Calculated properties

r²SCAN run on tetragonal CoGa2 (space group P4/mmm, No. 123) finished: shear modulus of elasticity = 72 GPa, Young's modulus E = 184 GPa
r²SCAN run on B13C2 (space group R-3m) finished: shear modulus of elasticity = 165 GPa, Young's modulus E = 399 GPa [measured: shear modulus 203 GPa, Young's modulus 475 GPa]
r²SCAN run on Sr2H3I (space group P-3m1) finished: shear modulus of elasticity = 22 GPa, Young's modulus E = 55 GPa
r²SCAN run on akdalaite (Al5O7(OH)) finished: shear modulus of elasticity = 124 GPa, Young's modulus E = 312 GPa
r²SCAN run on hexagonal Er3Co2Ga4 (space group P-6, No. 174) finished: shear modulus of elasticity = 49 GPa, Young's modulus E = 126 GPa
r²SCAN run on cubic Cs2PdH6 (space group Fm-3m, No. 225) finished: shear modulus of elasticity = 5 GPa, Young's modulus E = 14 GPa
r²SCAN run on FePt6Zn (space group P4/mmm) finished: shear modulus of elasticity = 83 GPa, Young's modulus E = 222 GPa
r2SCAN+rVV10 run on Tl2SnAs2Se6 (space group P-3) finished: shear modulus of elasticity = 15 GPa, Young's modulus E = 38 GPa